With r2SCAN, we obtain for the trigonal ordered Mg0.5Zn0.5Se0.5S0.5(11-20) surface (space group P3m1) a surface energy of 0.5 J/m2.

With phonons alone in r²SCAN, at 300 K, we obtain for monoclinic NiPdSi2 (space group P2_1/m) an electron λ_mfp (300 K, r2SCAN, any SOC correction applied) of 9.0 nm and a resistivity due to electron-phonon scattering at 300 K of 15.64 micro-ohm cm.

With r2SCAN, we obtain for L11 PdAg a volume of 16 Å3/atom.

Calculations on the hexagonal BaAgP(10-13) surface (space group P6_3/mmc) with r²SCAN+rVV10 yield a surface energy of 0.9 J/m2.

Calculations on PbMnO(BO3) (space group Pnma) with r2SCAN yield a largest site-resolved magnetic moment of 3.25 μB, a saturation magnetization of 0.54 T and an energetic preference for ferromagnetism over the lowest-lying alternative ordering of 3 meV per magnetic atom.

With HSE06, on the structure from r²SCAN+U, we obtain for triclinic Li4Mn3Fe3Sb2O16 (space group P1) a high-frequency dielectric constant of 4.34.

With linear response in r²SCAN, we obtain for orthorhombic ZrNb2C2 (space group Immm) a λe-ph of 0.29.

With LDA, we obtain for the tetragonal Ti2NbBi(2 0 1) surface (space group P4_2/mmc) an electron work function of 4.1 eV.

Calculations on tetragonal SrGd2Se4 (space group I-42d) with Meep, on r²SCAN with the gap of HSE06 yield a wire-grid polarizer extinction ratio at 365 nm of 8.5 dB and a transmittance of the wire-grid polariser at a wavelength of 365 nm of 83 %.

Calculations on orthorhombic La2GeSi2 (space group Cmcm) with r2SCAN yield a G of 39 GPa and a modulus of elasticity of 100 GPa.

Calculations on monoclinic Cu2SnSe2S (space group Cc) with HSE06 yield a theoretical bandgap energy of 0.5 eV.

Experimentally, Sm3AuO6 (P-1) has a volume of 14.46 Å³/atom (diffraction). Calculations on triclinic Sm3AuO6 (space group P-1) with HSE06 yield a volume of 14 Å3/atom.

Calculations on rhombohedral Zr2AsTe (space group R3m) with r2SCAN yield an rms Fermi velocity of 5.36 10⁵ m/s, an ωp (E ∥ a) of 4.19 eV, a plasma frequency along the b axis of 4.19 eV and a plasma frequency for light polarized along c of 4.76 eV.

With r2SCAN, we obtain for the orthorhombic ordered Mg0.75Zn0.25S(2 1 0) surface (space group Pmn2_1) a surface energy of 0.6 J/m2.

With r²SCAN+rVV10, we obtain for Ge4TeSe3 (space group Pmn21) a calculated density of 5.62 g/cm^3, an E_compound − E_competing phases of 69 meV atom⁻¹ and an atomisation energy per atom of 3.49 eV atom⁻¹.

Calculations on KRh2As2 (space group I4/mmm) with r²SCAN+rVV10 yield a volume of 21 Å3/atom.

With r²SCANh, we obtain for orthorhombic indium titanate (In2TiO5) (space group Pnma) (remark: without LO-TO splitting) a highest Γ-point phonon frequency of 829 cm⁻¹.

With r2SCAN, we obtain for the tetragonal NdZnAsO(1 0 3) surface (space group P4/nmm) (remark: may be polar) a surface energy of 0.9 J/m2.

With r²SCANh, we obtain for chalcopyrite BeSiAs2 (space group I-42d) a magnetic moment per atom of 0.0 μB/atom.

With r²SCAN+rVV10, we obtain for the tetragonal Ta8Ir(4 1 1) surface (space group I4/mmm) a surface energy of 3.2 J/m2.

With r²SCAN+U, we obtain for MgV4O10 (space group Amm2) a bulk modulus B of 80 GPa.

Calculations on rock salt yttrium monotelluride (space group Fm-3m) with r²SCAN, intrinsic part, bands filled at 300 K yield a collinear spin Hall conductivity from r2SCAN with spins parallel to the spin current of 0 ħ/e S/cm and a spin Hall conductivity (r2SCAN) of -97 ħ/e S/cm.

With r²SCAN+rVV10, we obtain for Rh3P2 (space group P-4m2) a magnetic moment per atom of 0.0 μB/atom.

Calculations on the (101) surface of RbReO4 (space group I41/a) with r2SCAN yield a surface energy of 0.2 J/m2.

With r²SCAN+rVV10, we obtain for tetragonal CoNbO4 (space group I4_1md) a magnetic moment per atom of 0.0 μB/atom.

Calculations on Ag3Al (space group R3) with r2SCAN yield a magnetic moment per atom of 0.0 μB/atom.

Calculations on the (110) surface of antifluorite K2O (space group Fm-3m) with r2SCAN yield a surface energy of 0.3 J/m2.

With Boltzmann equation in PET-OMat, on a structure that the potential relaxed and DFT didn't, we obtain for alpha-manganese(II) molybdate (temperature: 300) (remark: without scattering by spins) a MLIP-BTE κl ∥ b at 300 K of 1.17 W m⁻¹ K⁻¹ and a κL along c at 300 K (MLIP-BTE) of 1.39 W m⁻¹ K⁻¹.

Calculations on lanthanum dititanate pyrochlore with HSE06 yield a high-frequency dielectric constant of 5.04, a lowest Γ-point optical vibrational wavenumber of -112 cm⁻¹ and an ω_max(Γ) with LO–TO splitting of 733 cm⁻¹.

Experiment gives Fe3Ga (Pm-3m) a volume of 12.45 Å³/atom (diffraction). With r2SCAN, we obtain for D019 Fe3Ga a volume of 12 Å3/atom.

When KCuZrS3 (Cmcm) is measured, the optical gap is 1.4 eV (at an unstated temperature, by diffuse reflectance, on a powder). Calculations on orthorhombic KCuZrS3 (space group Cmcm) with HSE06 yield a theoretical bandgap energy of 1.5 eV.

Calculations on orthorhombic CaNb2O4 (space group Pbcm) with r2SCAN yield a r2SCAN phonon thermal conductivity in the a direction at 300 K from Boltzmann transport theory of 34.40 W m⁻¹ K⁻¹, a b-axis lattice thermal conductivity at 300 K from the Boltzmann transport equation with r2SCAN of 11.44 W m⁻¹ K⁻¹, a κph ∥ c (300 K, BTE, r2SCAN) of 32.02 W m⁻¹ K⁻¹, a mean free path above which phonons carry half of the heat at 300 K (Boltzmann transport, r²SCAN) of 68.6 nm, a r2SCAN-BTE orientationally averaged lattice thermal conductivity at 300 K in the isotopically pure limit of 26.49 W m⁻¹ K⁻¹ and a four-phonon scattering fraction for heat-carrying modes at 300 K from the Boltzmann transport equation with r2SCAN of 3.3 %.